First-principles data

- AlPt3Na (P6/mmm), -2% uniaxial strain along [0001]: PBE a 5.542 Å, c 6.536 Å, ρ 12.13 g/cm3, ⟨dNN⟩ 2.612 Å, minimum distance from Pt to its nearest neighbors 2.479 Å, maximum first-shell Pt–neighbour separation r_max 2.479 Å
- M'-type TaLuO4, +1% uniaxial strain along [010]: r2SCAN a 5.059 Å, unit-cell parameter b 5.477 Å, c 5.240 Å, ρ 9.656 g/cm3, ⟨dNN⟩ 1.971 Å, minimum distance from Ta to its nearest neighbors 1.876 Å; vs experimental value: TaLuO4 (M'-type fergusonite, P2/a, P2/c): a = 5.237, b = 5.424, c = 5.058 Å (ceramic, P2/a setting, powder XRD, on the paper's own axes); unstrained TaLuO4 (phase not stated): density 9.75 g/cm³